Computed values

With r2SCAN+rVV10, we obtain for substitutional fluorine on the oxygen site (site 2 of 3) in molybdenum trioxide-II [P21/m] (sublattice concentration 1/24) an a-axis length of 3.735 angstrom, a cell parameter along the b axis of 3.760 angstrom, a unit cell dimension c of 7.277 angstrom, an avg. dopant–NN distance (2 neighbors) of 2.042 angstrom and a change in average atomic volume of -0.203 %.
Calculations on the (010) surface of Mg2STe [Cm] (10.8 Å film) with DFT-r2SCAN yield a theoretical energy gap of 2.9 eV.
Calculations on Sc6YGaN8 [P-1] with DFT (LDA) (remark: doubtful: the gap is so narrow that the bands may be inverted) yield a direction-averaged hole mass m_h (harmonic mean) of 0.360 mₑ.
With DFT-PBE, we obtain for CdGa4As4Se [R3m] an a-axis length of 4.104 angstrom, a unit cell dimension c of 51.06 angstrom, a D_calc of 5.151 g/cm^3, an average nearest-neighbor distance of 2.506 angstrom and a smallest interatomic separation of 2.463 angstrom.
Calculations on Zr2AlC MAX phase [P63/mmc] with DFT-PBE yield a N(E) within ~0.4 eV of E_F of 0.404 states/eV per atom.
Calculations on a 2D form of HfSnSe4 with revPBE yield a N(E) within ~0.4 eV of E_F of 0.197 states/eV per atom.
With DFT (LDA), we obtain for the (100) Al5P2As3 surface [I-4m2] (t_film = 5.9 Å) an electron affinity χ of 5.4 eV.
Calculations on a neutral Te-on-S antisite (site 1 of 2) in SnSTe [P3m1] (24-atom cell) with PBE+D3(BJ) yield an average outward displacement of the defect's nearest neighbors of 0.060 angstrom and a maximum host-atom displacement of 0.143 angstrom.
With DFT-PBEsol, we obtain for a (101)-oriented slab of Th2Al (roughly 11 Å in thickness, outermost Th sites occupied by Y) a N(E) within ~0.2 eV of E_F of 1.214 states/eV per atom.
With revPBE, we obtain for the (100) NbTiO4 surface [I-4m2] (t_film = 7.9 Å) a theoretical energy gap of 0.0 eV.
With DFT-PBE, we obtain for a (001)-oriented slab of platinum diarsenide (PtAs2) (thickness: approx. 11 Å) a vacuum work function of 4.6 eV.
With rSCAN, we obtain for substitutional cadmium on the gallium site in GaBP2 [P-4m2] (sublattice concentration 1/8) (remark: doubtful: it includes the strain energy of another functional's geometry) a ΔE_sub of 1.7 eV.
With r2SCAN+rVV10, we obtain for GeCrTe3 [R-3] a largest single-site spin moment (m_max) of 3.314 Bohr magnetons. In the lab, GeCrTe3 (R-3) shows an ordered moment of 3 μB (layered van der Waals crystal, ferromagnetic, single crystal, for Cr, 10 K, magnetization).
Calculations on Li4Ta3NbO12 [R3] with MACE-MPA-0 (machine-learned potential) yield a formation energy per atom of -2.8 eV/atom.
Calculations on the (11-20) WMoN surface [R3m] (t_film = 5.7 Å) with DFT-r2SCAN (remark: doubtful: it includes the strain energy of another functional's geometry) yield a surface energy γ of 2.9 J m⁻².
With DFT-PBEsol, we obtain for a 2D form of lead chloride iodide (PbICl) (remark: doubtful) an electron affinity χ of 4.0 eV.